DFT results

compound & space group & lab value & method & remark & result \\
\hline
LuBiS2I2 & Pmmn & - & r2SCAN+D4 & - & cell volume per atom 35 Å3/atom \\
As2 Sr1 Th1 & #166 & - & DFT-HSE06 & - & cell volume per atom 29 Å3/atom \\
Hg1 Pt1 S2 & #12 & - & DFT-r2SCAN & - & high-frequency dielectric constant 9.96 \\
C3 Sc2 Zr2 & #65 & - & r2SCAN+rVV10 & - & E$_{f}$ -0.8 eV per atom \\
triclinic Mg$_{2}$B$_{2}$O$_{5}$ & - & - & DFT-r2SCAN & - & VB1–VB2 splitting at the VBM 0.47 eV; closest approach in energy of the next band to the lowest conduction band in the vicinity of the CBM 1.26 eV; smallest energy separation to the next band among states near the valence band maximum 0.16 eV; absolute CBM offset between spin channels 0.00 eV; abs(E$_{v}$↑ − E$_{v}$↓) 0.00 eV \\
Cl1 F1 N2 Th2 & #129 & - & DFT-HSE06 & - & calculated E$_{g}$^dir 4.27 eV \\
Ca1 Ge1 O4 Zn1 & #82 & - & DFT-r2SCAN & - & E$_{f}$ -2.2 eV per atom \\
ordered Hg$_{0.5}$Cd$_{0.5}$Se$_{2}$C$_{2}$N$_{2}$ & #82 & volume 21.87 Å³/atom (291 K, diffraction) & DFT-r2SCAN & - & cell volume per atom 23 Å3/atom \\
Cu2 Sn1 Te3 & #6 & Cu2 Sn1 Te3 (cubic, F-43m): density 6.29 g/cm³ (calculated from X-ray cell) & rev-vdW-DF2 & - & crystallographic density D$_{x}$ 6.75 g/cm3; energy above the lowest-energy combination of other phases 24 meV/atom; Fermi-level density of states 0.38 per eV per atom \\
NbO2I & P21/m & - & r2SCAN+rVV10 & without LO-TO splitting & top zone-centre optical mode 765 cm-1 \\
Ga2PSe & P-3m1 & - & DFT-HSE06 & - & calculated E$_{g}$^dir 1.27 eV \\
rock-salt TlBr & Fm-3m & TlBr (Pm-3m): density 7.5 g/cm³ (298 K), cohesive energy 2.4 eV per atom & r2SCAN+rVV10 & - & crystallographic density D$_{x}$ 6.56 g/cm3; energy above the lowest-energy combination of other phases 33 meV/atom; cohesive energy per atom 2.84 eV per atom \\
Bi4 O7 & #4 & - & DFT-r2SCAN & - & high-frequency dielectric constant 6.70 \\
Be4 Br1 F6 I1 & #5 & - & DFT-r2SCAN & - & cell volume per atom 17 Å3/atom \\
B1 Er1 O3 & #167 & - & PBEsol, Reuss's bound at 300 K & - & PBEsol Reuss bulk modulus K$_{R}$ at room temperature 146 GPa \\
F2 I1 K1 O2 & #4 & - & r2SCAN+rVV10 & - & calculated E$_{g}$^dir 3.99 eV \\